Formula; Space group; System; Method; Remark; Result; experiment
Ag₂In₃; -; (0001) film, thickness ~12 Å, Al replacing the outermost In atoms; WC; doubtful; density of electronic states g(E) within roughly 0.2 eV on either side of the Fermi level 0.432 states/eV per atom; -
TiNbO₄; No. 119; -; GGA-PBEsol; -; "density of electronic states g(E) within roughly 0.2 eV on either side of the Fermi level 0.629 states/eV per atom; spin polarisation near the Fermi level 51.68 %; maximum local spin moment 0.348 Bohr magnetons"; -
Ge₂Sb₂Se₃S₂; No. 8; -; HSE; doubtful: it includes the strain energy of another functional's geometry; enthalpy of mixing ΔH_mix from the Cm end members Ge₂Sb₂Se₅ and Ge₂Sb₂S₅ 6.152 meV atom⁻¹; -
Ge2SbAuTe5; P3m1; (11-20) surface, 4.2 Å film; GGA-PBEsol; -; conduction band minimum below the vacuum level 3.92 eV; -
PtNiGe₂; No. 11; -; PET-MAD-S 1.6 (machine-learned potential); -; atomic volume 14.9 Å³/atom; -
In₂AsSb; No. 115; Al on the In site (Al_{In}), 1 out of 16; PBEsol0; -; "theoretical maximum gap around the Fermi energy 0.972 eV; theoretical HOMO-LUMO gap 0.972 eV"; InAs0.50Sb0.50 (alloy, zinc blende, F-43m): band gap 0.11 eV (film, 5 K, magneto-infrared transmission)
ScNbSi₄; No. 38; (010) facet, 3.6 Å thick; GGA-PBE; -; "⟨dNN⟩ 2.471 Å; vertical distance between the film's topmost and bottommost nuclei 3.008 Å; minimum interatomic distance 2.364 Å"; -
Ti₃Co₃Si₂Ge; No. 174; -; r²SCAN; -; total magnetic moment per atom 0.13 Bohr magnetons per atom; -